First-principles data

At the r2SCAN meta-GGA level, hexagonal CaRh₆Si₃Sb in P-6m2 shows a shear modulus of 77 GPa and a tensile modulus of 203 GPa.
According to r2SCAN meta-GGA, YAgO2 in R-3m has a magnetic moment per atom of 0.00 μB/atom.
According to r2SCAN meta-GGA, Ti2NbBi in P4/mmm has a bulk modulus B_0 of 126 GPa.
According to r2SCAN meta-GGA, the (112) surface of tetragonal HfZr₃O₈ in I-42m has a surface energy per unit area of 1.31 J/m2.
At the G₀W₀@r2SCAN (with r2SCAN's spin-orbit coupling added) level, orthorhombic SrZnO₂ in Pnma shows a calculated E_g^dir (G0W0+SOC) of 4.47 eV and a lowest direct bandgap relative to the fundamental bandgap (one-shot GW with spin-orbit interaction) of 0.00 eV.
According to r2SCAN+rVV10, monoclinic AgBiMo₂O₈ in C2/m has a V/N of 13.0 A^3/atom.
At the r2SCAN+rVV10 level, monoclinic Ba₃Au₃Zn in C2/m shows a volumetric mass density of 8.31 g/cm3, a formation energy with respect to competing phases of 16 meV atom⁻¹, an E_coh of 3.49 eV per atom and a N(E_F) of 0.63 per eV per atom.
At the HSE06 hybrid DFT level, Y3BiS6 in P21/m shows a calculated band gap E_g of 2.66 eV.
According to r2SCAN meta-GGA, the (11-2) surface of monoclinic HfTi₂O₆ in C2/m (remark: perhaps lowered by a distortion) has a surface energy per unit area of 1.01 J/m2.
At the r2SCAN+U level, rhombohedral Ni₂Fe₃Nb(PO₄)₆ in R3 shows a shear modulus of 59 GPa and a tensile modulus of 155 GPa.
According to r2SCAN+U, SrNiF6 in R-3m has a bulk modulus B_0 of 67 GPa.
At the r2SCAN+rVV10 level, a neutral oxygen vacancy (VO) in rhombohedral NaTlO₂ in R-3m (O-rich) shows an E_form of 2.69 eV.
At the r2SCAN+rVV10, without spin-orbit coupling, averaged at 300 K, over all directions level, trigonal BiGeTe₃ in P-31m shows an avg. m_h* of 0.49 m0.
At the r2SCAN meta-GGA level, monoclinic Cu₂HgGeSe₂S₂ in C2 shows a bulk modulus B_0 of 69 GPa.
According to RPBE, the (001) surface of orthorhombic NbW₂B₄ in Immm (slab: large) has an O adsorption energy (RPBE) of -1.40 eV.
At the r2SCAN+rVV10 level, rhombohedral NaGaO₂ in R-3m shows a V/N of 10.1 A^3/atom. Measurements on NaGaO2 (Pna21) find a volume of 13.12 Å³/atom (diffraction).
According to r2SCAN meta-GGA, LaYAu3 in Cmcm has an enthalpy of formation of -0.92 eV per atom.
According to HSE06 hybrid DFT, orthorhombic KSrVO₄ in P2₁2₁2₁ has a calculated band gap E_g of 5.50 eV.
According to r2SCAN meta-GGA, orthorhombic ZnPbAsP in I2₁2₁2₁ has a magnetic moment per atom of 0.00 μB/atom.
At the r2SCAN meta-GGA level, monoclinic In₇V₈WO₂₈ in C2 shows a bulk modulus B_0 of 148 GPa.
According to r2SCAN+rVV10, tetragonal Sr₂CaZr₃O₉ in P4/mmm has a splitting between the lowest and next conduction bands at the conduction band minimum of 0.00 eV, a closest approach in energy of the top valence band to the next lower band around the VBM of 0.00 eV, a hole effective mass in the lightest direction of 1.92 m0, a largest principal effective mass of holes of 2.18 m0, a magnitude of the exchange splitting of the valence band edge of 0.00 eV and an energy separation between the highest and second-highest valence bands at the VBM k-point of 0.00 eV.
At the r2SCAN+rVV10 level, orthorhombic SrAg₂SiSe₄ in I222 shows an enthalpy of formation of -0.86 eV per atom.
At the r2SCAN meta-GGA level, the (021) surface of monoclinic Ag₂GaTe₃ in Cc shows a surface energy per unit area of 0.28 J/m2.
According to r2SCAN meta-GGA, cubic PrThCo₄ in F-43m (no spin) has a volumetric mass density of 10.87 g/cm3 and a N(E_F) of 0.979 per eV per atom.